Computed values

* PdCs6I4 (R-3c, rhombohedral), (12-32) face: r2SCAN+rVV10 specific surface energy 0.19 J/m²
* lanthanum tin germanide LaSnGe (Cmcm, no. 63), (131) slab: r2SCAN specific surface energy 0.72 J/m²
* barium vanadium oxide Ba<sub>10</sub>V<sub>6</sub>O<sub>25</sub> (P-6, no. 174), (10-10) slab: r2SCAN specific surface energy 0.61 J/m²
* strontium bismuth telluride Sr<sub>5</sub>Bi<sub>2</sub>Te<sub>2</sub> (R3, no. 146): r2SCAN+rVV10 bulk modulus B<sub>0</sub> 33 GPa
* Cd<sub>2</sub>PI (I-42d, no. 122): HSE06 calculated lowest direct bandgap 1.99 eV, calculated E<sub>gap</sub> with SO coupling 1.85 eV
* TcAl<sub>6</sub>InAg<sub>8</sub>F<sub>32</sub> (P-1, no. 2): r2SCAN mass per unit volume 5.20 g/cc, energy relative to competing phases 63 meV atom⁻¹, cohesive energy per atom 4.42 eV atom⁻¹
* Mo2C (Pbcn): r2SCAN shear modulus μ 156 GPa, E-modulus 401 GPa; vs measured: shear modulus 139 GPa (ultrasonic pulse-echo), Young's modulus 351 GPa (ultrasonic pulse-echo)
* indium gallium oxide InGaO<sub>3</sub> (Pnma, no. 62), Sn<sub>In</sub>: the study of a defect (r2SCAN, against HSE06's band edges) defect formation energy (DFE) with E<sub>F</sub> at the center of the band gap, under defect-favoring growth conditions -1.41 eV
* Ni-Cu-Zn-Sn compound Ni<sub>2</sub>Cu<sub>2</sub>Zn<sub>3</sub>Sn (P-4m2, no. 115), (100) slab: r2SCAN adsorption energy of intact H<sub>2</sub> (r²SCAN) -0.33 eV
* Ti14W4B4C17 (R-3m), (0001) surface: r2SCAN work function φ 6.53 eV
* Zn2SnSiN4 (Pna21), (010) surface: r2SCAN+rVV10 specific surface energy 1.84 J/m²
* Th<sub>3</sub>Sb<sub>2</sub>Te (Immm, no. 71): r2SCAN formation energy from the elements -1.13 eV atom⁻¹
* Ti<sub>9</sub>C<sub>2</sub>O<sub>4</sub> (P-3c1, no. 165): r2SCAN magnetic moment 0.00 μ_B/atom
* silver gallium telluride Ag<sub>3</sub>Ga<sub>2</sub>Te<sub>5</sub> (Imm2, no. 44): r2SCAN magnetic moment 0.00 μ_B/atom
* Be2GeSiAs4 (P21): r2SCAN+rVV10 formation energy from the elements -0.26 eV atom⁻¹
* Sn<sub>3</sub>Pb<sub>3</sub>Se<sub>5</sub>S (Cm, no. 8): vdW-DF3-opt2 atomic volume 27.4 Å³ per atom